Computed values

As measured, unstrained MnSi (B20, P213) has a saturation moment per atom of 0.2 μB (spontaneous moment per Mn; helimagnetic in zero field). B20 manganese silicide in P213, cubic (uniaxial strain ∥ [111]: +1.6%) was studied in GGA-PBE, where its magnetic moment equals 0.45 Bohr magnetons per atom.
Al2Ga3InN6 in Cm, monoclinic (biaxially strained by +3% in the (010) plane) was studied in GGA-PBEsol, where its strain energy equals 23.18 meV atom⁻¹ and its average in-plane stress (tensile positive) equals 10.50 GPa.
ordered W0.375Mo0.625N in P3m1, trigonal was studied in GGA-PBE, where its average volume per atom equals 10.2 Å³ per atom.
In experiments on GaInO3 (C2/m), the band gap is 3.3 eV (β-Ga2O3 type, approximate). GaInO3 in C2/m, monoclinic was studied in r²SCAN+D4, where its calculated Eg (direct) equals 2.167 eV.
Within GGA-PBE, ordered GeZr0.5Ti0.5O4 in P2, monoclinic (biaxially strained by -0.75% in the (001) plane) is found to have an effective mass of electrons of 1.56 m_0.
Within HSE06@PBE, a two-dimensional crystal of ordered SnS0.5Se1.5 (remark: doubtful) is found to have an ionization potential (IP) of 6.43 eV.
In experiments on AlN (P63mc), the C33 is 389 GPa (wurtzite, 298 K), the C44 is 120 GPa (wurtzite, 300 K), the Poisson's ratio is 0.26, the Vickers hardness is 1225 kgf/mm² (hexagonal), the longitudinal speed of sound is 10127 m/s (wurtzite) and the transverse speed of sound is 6.4 km/s (from the single-crystal elastic constants). Within revPBE+D3(BJ), aluminium nitride is found to have an elastic stiffness constant C33 of 367.5 GPa, an elastic stiffness constant C44 of 117.8 GPa, a Voigt-Reuss-Hill Poisson ratio ν_VRH of 0.244, an empirically predicted hardness HV of 19.04 GPa, a longitudinal wave velocity of the polycrystalline aggregate of 10.55 km s⁻¹ and a speed of sound (shear waves, polycrystal) of 6.136 km s⁻¹.
Within SCAN, Mg6S5Se in P3m1, trigonal is found to have a calculated Eg (direct) of 3.422 eV.
WNbAs2P2 in Cm, monoclinic was studied in r²SCAN, where its a equals 8.924 Å, its b-axis length equals 3.324 Å, its c lattice constant equals 7.621 Å, its density equals 8.137 g/cc, its avg. NN distance rNN equals 2.528 Å and its lattice parameter β (conventional cell) equals 118.1 degrees.
ordered CdS0.75Se0.25 in P3m1, trigonal was studied in GGA-PBE, where its calculated electronic band gap equals 0.66 eV.
ordered Mg0.25Cd0.25Zn0.5O in P3m1, trigonal was studied in SevenNet-0+D3(BJ) (machine-learned potential), where its average volume per atom equals 13.1 Å³ per atom.
GaCu3Ni3Ta in Pmmm, orthorhombic (uniaxial strain ∥ [100]: -2.4%) was studied in r²SCAN, where its density of states within about 0.2 eV of the Fermi energy equals 0.940 states/eV per atom.